bixbyite-type Tl2O3 by DFT (PBE) -> lattice constant a 10.762 Å; vs expt.: a = 10.57 Å (D5_3 (bixbyite type))
Th3P4-type La3S4 by DFT (PBE) -> lattice constant a 8.744 Å; vs expt.: a = 8.73 Å
wurtz-stannite AgCd2GaS4 by DFT (PBE) -> lattice constant a 8.233 Å, lattice constant b 7.001 Å, lattice constant c 6.688 Å; vs expt.: a = 8.139, b = 6.939, c = 6.601 Å (293 K, diffraction, on the paper's own axes)
rhombohedral Sr3Cr2O8 [R-3m, no. 166] by DFT (PBE) -> lattice constant a 5.628 Å, lattice constant c 20.274 Å; vs expt.: a = 5.572, c = 20.172 Å (trigonal R-3m, 300 K, powder XRD)
olivine-type LiMgPO4 by DFT (r2SCAN) -> lattice constant a 10.118 Å, lattice constant b 5.891 Å, lattice constant c 4.679 Å; vs expt.: a = 10.147, b = 5.909, c = 4.692 Å (diffraction, on the paper's own axes)
C15 HoRh2 by r2SCAN+rVV10 -> lattice constant a 7.431 Å; vs expt.: a = 7.426 Å (C15 Cu2Mg type)
cubic Tb3Fe5O12 [Ia-3d, no. 230] by DFT-LDA -> lattice constant a 12.111 Å; vs expt.: a = 12.436 Å (garnet, 298 K)
cubic BP by DFT-LDA -> lattice constant a 4.491 Å; vs expt.: a = 4.54 Å (zinc blende, single crystal, 300 K, single-crystal XRD)